First-principles data

DFT-r2SCAN gives the (100) surface of Sc3Ga2N5 [C2/m] (18.0 Å film) (remark: doubtful: it includes the strain energy of another functional's geometry) a surface energy of 2.84 J/m².
In experiments on Ge2Sb2Te5 (metastable rock salt, Fm-3m), the work function is 5.1 eV (film, (111) face, laser photoemission). DFT-PBEsol predicts that the monoclinic Ge2Sb2Te5 (0 1 0) surface [Cm, no. 8] (9.2 Å thick film) has a work function of 4.64 eV.
DFT-PBE gives V substituting for W (site 1 of 2) in W3MoO12 [Pmm2] (1 in 6) a lattice constant a of 5.317 Å, a lattice constant b of 10.62 Å, a lattice constant c of 4.065 Å, a mean distance from the doped site to its 5 nearest neighbours of 1.833 Å and a change in volume per atom of -0.255 %.
r2SCAN+rVV10 gives cubic ordered Nb3Al0.5Ga0.5 [Pm-3, no. 200] a density of states within about 0.4 eV of the Fermi level of 1.181 states/eV per atom and an energy of mixing from Nb3Ga and Nb3Al in the Pm-3n structure of -4.091 meV/atom.
r2SCAN+D3(BJ) gives SnGe2SiO8 [P-1] a formation energy of -2.09 eV per atom.
DFT-PBEsol gives trigonal TaW2 [P-3m1, no. 164] (remark: doubtful: it includes the strain energy of another functional's geometry) a formation energy of -0.08 eV per atom.
DFT-PBE predicts that Ag5NiSn2 [Pmm2] (remark: doubtful: it includes the strain energy of another functional's geometry) has a formation energy of 0.08 eV per atom.
DFT-PBEsol predicts that the tetragonal Mo3N4Ta3 (1 1 0) surface [P4mm, no. 99] (4.3 Å thick film) has a work function of 3.64 eV.
DFT-PBE predicts that Mn substituting for Ti (Mn(Ti)) in tetragonal N3NbTiZr [I4mm, no. 107] (1 out of 5) (remark: doubtful: it includes the strain energy of another functional's geometry) has a substitution energy of 3.61 eV.
DFT-PBE predicts that the (11-20) surface of Al2NP [R3m] (3.4 Å film) has an electron affinity of 3.21 eV.
PET-OMAD-S (machine-learned potential) gives monoclinic C4NbTa2Ti [P2/m, no. 10] a shear modulus (Hill average) of 154.9 GPa, a Young's modulus (Hill average) of 391.9 GPa and a Poisson's ratio (Hill average) of 0.265.
DFT (LDA) predicts that Bi substituting for S in Mo2SSeTe2 [P3m1] (1 in 4) has a calculated widest gap near the Fermi level of 0.294 eV and a calculated gap between filled and empty levels of 0.000 eV.
r2SCAN+D3(BJ) gives Ge substituting for Al (Ge(Al)) in tetragonal ordered Ga0.5Al0.5P [P-4m2, no. 115] (1 out of 8) a substitution energy of 2.42 eV.
PET-OMat-S (machine-learned potential) gives In3PAs2 [P3m1] a volume of 28.6 Å³ per atom.
PET-OMAD-S (machine-learned potential) predicts that cubic BiN2SbSr6 [Fm-3m, no. 225] has a shear modulus (Hill average) of 43.68 GPa, a Young's modulus (Hill average) of 102.1 GPa, a highest zone-centre vibration of the computed cell of 412.3 cm⁻¹, an energy of mixing from Sr3NSb and Sr3NBi in the Pm-3m structure of 1.138 meV/atom, a Poisson's ratio (Hill average) of 0.169 and a longitudinal speed of sound in a polycrystal of 4.514 km/s.
DFT-PBEsol predicts that a (110) film of Au2InSc (≈7 Å thick, Au → Ag substitution at the outermost Au sites) has a mean distance to the nearest neighbour of 2.863 Å, a height between the outermost atoms of 5.012 Å and a distance from a replaced site to the nearest atom of the rest of the film of 2.901 Å.
DFT-PBEsol gives the (100) surface of YCuAs2 [P4/nmm] (7.7 Å film) a work function of 4.04 eV.
DFT-PBEsol gives hexagonal ordered InGa0.5Al0.5O3 [P-6m2, no. 187] a lattice constant a of 3.293 Å and a lattice constant c of 11.98 Å.
r2SCAN+D3(BJ) predicts that a sheet of 2H-SSeW [P63mc, no. 186] (layer number N = 1) (remark: doubtful) has an electron affinity of 3.43 eV.
vdW-DF gives the orthorhombic HfN3NbTi (0 1 0) surface [Imm2, no. 44] (8.7 Å thick film) a work function of 2.57 eV.
DFT-PBEsol predicts that a neutral Al antisite on the In site (Al(In)) in rhombohedral ordered In0.5Ga0.5AlO3 [R3, no. 146] (40-atom supercell, referenced to the pure elements) has a formation energy of -3.40 eV.
HSEsol predicts that a sheet of GeCr2SiTe6 [R3] (1 layer) has a calculated band gap of 1.08 eV.
HSE06@PBE predicts that a sheet of tetragonal CdMoO6Te [P-421m, no. 113] (2L) has an ionization energy of 8.95 eV.
DFT-PBE gives the trigonal F6K2Pt (10-10) surface [P-3m1, no. 164] (10.2 Å thick film) a mean distance to the nearest neighbour of 2.147 Å, a distance between the film's outermost nuclei of 8.432 Å and a shortest distance between two atoms of 1.952 Å.
HSE06@PBE predicts that the monoclinic CaH4Mg (0 0 1) surface [P21/m, no. 11] (12.0 Å thick film) has an electron affinity of 1.62 eV.
PW91 predicts that the D019 Fe3Ga (0001) surface (6.2 Å thick film) has a work function of 4.66 eV.
HSE03 gives the rhombohedral ordered Cd0.5Zn0.5S (11-20) surface [R3m, no. 160] (6.0 Å thick film) an ionization energy of 6.49 eV.
In the lab, AsLa (Fm-3m) shows a = 6.13 Å (NaCl type (B1)). DFT-PBEsol gives rock-salt AsLa a lattice constant a of 6.110 Å.
PBE+D3(BJ) gives monoclinic MoReS6W [Cm, no. 8] a formation energy of -0.77 eV per atom.
DFT-PBEsol gives a neutral vacant Ag site (Va(Ag)) (site 2 of 2) in tetragonal Ag3Mg [I4/mmm, no. 139] (32-atom host supercell) a mean outward shift of the defect site's first shell of neighbours of -0.033 Å and a largest shift of a host atom of 0.091 Å.
r2SCAN+rVV10 predicts that a neutral native O interstitial (O(i)) in tetragonal NbO2 [I41/a, no. 88] (24-atom host supercell) (remark: doubtful: the moment doesn't fit the electron count, so bands are partly filled on this k-mesh) has a net spin moment of the cell of 1.139 μB and a largest spin moment on one atom of 0.406 μB.
DFT-PBE predicts that a neutral Ge vacancy (site 2 of 2) in Ge3SiO8 [Immm] (36-atom cell) (remark: doubtful: the moment doesn't fit the electron count, so bands are partly filled on this k-mesh) has a net spin moment of the cell of 3.777 μB and a largest spin moment on one atom of 0.470 μB.